Q: What does vdW-DF give for AlBr2I in C2/m?
A: The volume is 33 Å³/atom.

Q: What does rev-vdW-DF2 give for Ga3AlSe2S2 in P3m1, trigonal (-1.2% uniaxial strain along [1-100])?
A: The volume is 23 Å³/atom.

Task: estimate the MS-B86bl result for Ba4Pd in Pm-3m, cubic.
Answer: volume 55 Å³/atom

Q: What does SevenNet-0 (machine-learned potential) give for MoRh6Ga in P4/mmm, tetragonal (+2.4% uniaxial strain along [100])?
A: The volume is 15 Å³/atom.

Q: What does MACE-MPA-0 (machine-learned potential) give for CaBiSe2Br in C2/m, monoclinic?
A: The volume is 31 Å³/atom.

Task: estimate the BEEF-vdW result for In6GaAs6Sb in R3m, rhombohedral.
Answer: volume 30 Å³/atom

Task: estimate the PET-OMat-S (machine-learned potential) result for MgHgZn2TeSe3 in Cm, monoclinic.
Answer: volume 28 Å³/atom

Task: estimate the PBEsol result for MgMnPt2N in P4/mmm, tetragonal (remark: not the ground state).
Answer: volume 14 Å³/atom

Task: estimate the HSE06 result for CsNa2AsSe4 in I-42m.
Answer: volume 33 Å³/atom

Q: What does PBEsol give for TiAl5TaRe2 in Cm, monoclinic?
A: The volume is 15 Å³/atom.

Task: estimate the PBEsol result for HfN in P63/mmc (-0.75% uniaxial strain along [0001]).
Answer: volume 11 Å³/atom
In the lab, unstrained HfN (Fm-3m) shows a volume of 11.53 Å³/atom (diffraction).

Task: estimate the r2SCAN result for FeNbO3 in R-3.
Answer: volume 11 Å³/atom

Task: estimate the rVV10 result for CH6F6N3As in R-3m, rhombohedral.
Answer: volume 10 Å³/atom

Task: estimate the rVV10 result for RuF2Br2 in Cmmm (remark: not the ground state).
Answer: volume 20 Å³/atom

Q: What does r²SCAN+D3(BJ) give for C5H9NO6S in P-1 (-1.5% uniaxial strain along [001])?
A: The volume is 9 Å³/atom.
As measured, unstrained C5H9NO6S (P-1) has a volume of 10.08 Å³/atom (295 K, diffraction).

Task: estimate the PBEsol result for Cs4Sn2Cl4IBr3 in Amm2, orthorhombic.
Answer: volume 39 Å³/atom

Task: estimate the r2SCAN result for SnPtS2Te2 in Imm2, orthorhombic.
Answer: volume 27 Å³/atom

Task: estimate the PBEsol result for Al5WCo4 in P4/mmm, tetragonal.
Answer: volume 12 Å³/atom

Q: What does PET-OMAD-S (machine-learned potential) give for CsTl2NbSe4 in I-42m, tetragonal?
A: The volume is 33 Å³/atom.

Task: estimate the r2SCAN result for Sr3Ga3Ge2TaO14 in P321.
Answer: volume 14 Å³/atom

Q: What does EAM (force field) give for Fe4Pt2Au3 in Imm2?
A: The volume is 14 Å³/atom.

Task: estimate the PBEsol result for La4Os4AlGa in C2, monoclinic.
Answer: volume 22 Å³/atom

Q: What does PBEsol give for UNi4Al in F-43m (+3% biaxial strain in the (001) plane)?
A: The volume is 13 Å³/atom.

Q: What does HSE06 give for K2ThCu2S4 in C2/m?
A: The volume is 23 Å³/atom.

Task: estimate the vdW-DF2 result for B5N4P in I-4m2, tetragonal.
Answer: volume 7 Å³/atom

Task: estimate the PBEsol result for BaPdS2 in Cmcm, orthorhombic (-3% biaxial strain in the (001) plane).
Answer: volume 24 Å³/atom

Task: estimate the LDA result for Mo4HfSiN2 in P-6m2.
Answer: volume 13 Å³/atom

Q: What does SevenNet-0 (machine-learned potential) give for CuO in P3m1?
A: The volume is 12 Å³/atom.
As measured, CuO (C2/c) has a volume of 10.13 Å³/atom (diffraction).

Task: estimate the LDA result for B2 calcium monotelluride (at 1.5 GPa).
Answer: volume 27 Å³/atom
In the lab, CaTe (Fm-3m) at ambient pressure shows a volume of 31.93 Å³/atom (diffraction).

Q: What does r2SCAN give for Ta3NbW2Ag2 in Pmm2, orthorhombic (at 6 GPa)?
A: The volume is 17 Å³/atom.

Q: What does r²SCAN+rVV10 give for VSn4S8Se2 in P3m1, trigonal?
A: The volume is 23 Å³/atom.

Q: What does rMS-RPBEl give for Ru2NiPtSi2 in P4/mmm, tetragonal?
A: The volume is 13 Å³/atom.